Computed values

NaCaSb (space group F-43m) | N12 | volume 32.5 Å^3/atom
Ag2SiO3 (silver metasilicate) (space group P212121, orthorhombic), (001) in-plane biaxial strain of +1.5% | DFT (r2SCAN) | effective mass of electrons 0.51 m_e
Ge2TeSe6 (space group C2/m, monoclinic), (010) in-plane biaxial strain of +0.8% | r2SCAN+rVV10 | D(E) averaged from about 0.2 eV below to about 0.2 eV above EF 0.143 states/eV per atom | ΔE vs. the undeformed cell 0.526 meV atom⁻¹ | average in-plane stress (tensile positive) 0.530 GPa
Te2SeSO8 (space group Cm), -1.6% uniaxial strain along [100] | mBEEF | effective mass of electrons 0.59 m_e
V3Mo2Cr4 (space group P-3m1), +4.5% shear strain between [1-100] and [11-20] | EV93 | D(E) averaged from about 0.2 eV below to about 0.2 eV above EF 0.575 states/eV per atom
TiNiPb (space group Cmcm, orthorhombic) | DFT (r2SCAN) (remark: doubtful: it includes the strain energy of another functional's geometry) | formation energy -0.10 eV/atom
MnCo4Ga3 (space group Pmmm, orthorhombic), (100) in-plane biaxial strain of +2.4% | DFT-PBEsol | longest Mn bond length in the first coordination shell 2.862 Å | relative change in the (100) interplanar spacing -2.943 %
Sr3Ca3Zn2 (space group Pmm2) | DFT-PBEsol | volume 35.5 Å^3/atom
AgPd4Sn (space group F-43m), on the lattice of AgCu4Sn | DFT (r2SCAN) | VRH Poisson's ratio 0.403 | polycrystalline longitudinal sound velocity 5.875 km/s | transverse elastic wave velocity in the polycrystal 2.369 km/s | elastic Debye temperature θD 329.8 K
orthorhombic mercury oxide | rev-vdW-DF2 | effective mass of electrons 1.10 m_e
Au7Li (space group I4/mmm), on the lattice of Au7Cu | hybrid DFT (HSE06) (remark: doubtful) | D(E) averaged from about 0.2 eV below to about 0.2 eV above EF 0.240 states/eV per atom
BaCaRuBO6 (space group F-43m, cubic) | SCAN (remark: not the ground state) | net magnetization 0.30 Bohr magnetons per atom
HfN (hafnium mononitride) (space group P63/mmc, hexagonal), -1.5% [0001] uniaxial strain | hybrid DFT (HSE06) (remark: doubtful) | ⟨vF⟩ 8.311 10⁵ m/s
Ca4SbBr5 (space group C2/m), +1.5% uniaxial strain along [010] | HISS | effective mass of electrons 0.48 m_e
C16H16N2Se4 (space group P-1, triclinic) | DFT (LDA) (remark: doubtful: it includes the strain energy of another functional's geometry) | formation energy 0.07 eV/atom
AlGaTe2 (space group P4/nmm), -0.5% biaxial strain in the (001) plane | PET-OMat-S (machine-learned potential) | volume 25.5 Å^3/atom
Ti4IrAu (space group P4/mmm, tetragonal) | PBEsol+SOC | calculated band gap 0.00 eV
Cu2CaGeS2Se2 (space group C2, monoclinic) | DFT (LDA) | harmonic average of the effective mass of holes over crystal directions 0.797 m_e
InCdTiCl6 (space group P312, trigonal) | DFT-PBEsol (remark: doubtful) | c-axis length 6.510 Å
CdS (cadmium(II) sulfide) (space group R3m, rhombohedral), at 1.5 gigapascals | DFT (r2SCAN) | volume 24.8 Å^3/atom; vs experiment: CdS (F-43m) at ambient pressure: volume = 24.81 Å³/atom (diffraction)
wolframite-type scandium orthotantalate, +2.4% [010] uniaxial strain | vdW-DF-C09 (remark: doubtful) | harmonic average of the effective mass of holes over crystal directions 2.048 m_e
FeGa4 (space group P4/mmm, tetragonal) | hybrid DFT (HSE06) | net magnetization 0.49 Bohr magnetons per atom
MgLa2ZrO6 (space group R-3, rhombohedral), (0001) in-plane biaxial strain of +0.5% | DFT (r2SCAN) | volume 13.2 Å^3/atom
CaCuO2 (space group Cmmm, orthorhombic) | SevenNet-l3i5 (machine-learned potential) | bulk modulus K 109 GPa; vs experiment: CaCuO2 (P4/mmm): bulk modulus = 96 GPa